Simulation summary

[GW (G₀W₀@PBE)] Ga4Se3S (P3m1), -3.6% biaxial strain in the (0001) plane, other dimensions held: computed smallest direct gap = 2.603 eV
[HSE06 hybrid DFT] BaPbZr2O6 (No. 25): computed smallest direct gap = 4.982 eV
[WC] CdI2-type MgBr2, +1% biaxial strain in the (0001) plane: computed smallest direct gap = 4.123 eV; vs experimental value: unstrained MgBr2 (P-3m1): band gap = 8.2 eV
[RPBE] LiNbO3 (No. 33), +2.4% biaxial strain in the (001) plane: computed smallest direct gap = 2.960 eV; vs experimental value: unstrained LiNbO3 (R3c): smallest direct gap = 4.0 eV (single crystal, 298 K, direct transition)
[WC] rhombohedral GaLaO3 (R-3c), +2.4% biaxial strain in the (0001) plane: computed smallest direct gap = 2.876 eV; vs experimental value: unstrained GaLaO3 (Pnma): band gap = 4.4 eV
[GGA-PBEsol] In3Al2P3As2 (No. 44): computed smallest direct gap = 0.897 eV
[HSE06 hybrid DFT] Al3PAsSb (No. 156), on the lattice of Ga3PAsSb: computed smallest direct gap = 1.479 eV
[GGA-PBE] Li2O (Pn-3m): computed smallest direct gap = 3.193 eV
[DFT-LDA] Ga6P5As (No. 21): computed smallest direct gap = 1.376 eV
[GFN1-xTB (tight binding)] α-Si3N4, -3% biaxial strain in the (0001) plane: computed smallest direct gap = 5.246 eV; vs experimental value: unstrained Si3N4 (P31c): optical gap = 5.6 eV (powder, diffuse reflectance edge)
[HSE06 hybrid DFT] Mg2AsCl (R3m), +3% biaxial strain in the (0001) plane, other dimensions held: computed smallest direct gap = 0.651 eV
[PBE0@PBE] SnGe3O8 (No. 65), -4.5% uniaxial strain along [001], other dimensions held: computed smallest direct gap = 4.114 eV
[PBE0@PBE] cubic SrHfO3: computed smallest direct gap = 6.553 eV; vs experimental value: SrHfO3 (Pnma): band gap = 6.1 eV (film, spectroscopic ellipsometry)
[DFT-LDA] Cs2SnBr3I3 (No. 160), -1% biaxial strain in the (11-20) plane: computed smallest direct gap = 0.423 eV; vs experimental value: unstrained Cs2SnBr3I3 (cubic, Fm-3m): band gap = 1.43 eV
[HSE06 hybrid DFT] Sr2HfPbO6 (No. 225): computed smallest direct gap = 4.283 eV
[PBE+D3(BJ)] Mg2Cl3Br (No. 156): computed smallest direct gap = 4.595 eV
[PBE0] AlSb (F-43m), +3% biaxial strain in the (111) plane: computed smallest direct gap = 2.300 eV; vs experimental value: unstrained AlSb (F-43m): smallest direct gap = 2.27 eV (300 K)
[HSE03] LiBiZr2O6 (No. 123), on the lattice of LiBiGe2O6: computed smallest direct gap = 3.857 eV
[HSE06@PBE] SnSiSe4 (No. 5), +1% biaxial strain in the (001) plane: computed smallest direct gap = 1.769 eV
[HSE06 hybrid DFT] Cu3NbSe3S (R3m): computed smallest direct gap = 2.838 eV
[PBEsol+D3(BJ)] PbF4 (No. 139), at 4 GPa: computed smallest direct gap = 2.194 eV
[HSEsol] CdF2, two-dimensional (2D) nanosheet, +1.6% uniaxial strain along a shortest lattice vector: computed smallest direct gap = 5.802 eV
[PBE+D3(BJ)] As2Se5 (Fdd2): computed smallest direct gap = 1.280 eV
[PBE0] Ba3HfTi2O9 (No. 25): computed smallest direct gap = 4.729 eV